First-principles data

* W$_2$FeO$_6$ (P4$_2$/mnm): r2SCAN theoretical VBM–CBM gap 0.16 eV
* La$_4$CsSb$_3$Se$_2$ (R3m): HSE06 theoretical VBM–CBM gap 0.37 eV
* NaB$_2$F$_7$ (Pnn2): PBE magnetization M 0.00 Bohr magnetons per atom
* alpha-dirhodium trioxide: r2SCAN+rVV10 volume per atom 10.5 Å³ per atom
* strontium monoaluminate (I$\bar{4}$): HSE06 theoretical minimum vertical gap between the valence and conduction bands 6.09 eV [experiment: SrAl2O4 (P21): band gap 6.5 eV]
* Ru$_5$Ti$_4$Ce (P4/m): r2SCAN formation enthalpy -0.62 eV/atom
* ThCuKSe$_3$ (Cmcm): r2SCAN+rVV10 volume per atom 27.1 Å³ per atom
* PtFe$_3$ (P6$_3$/mmc): r2SCAN energy above the convex hull of competing phases 91 meV per atom, density of states at the Fermi level 0.72 per eV per atom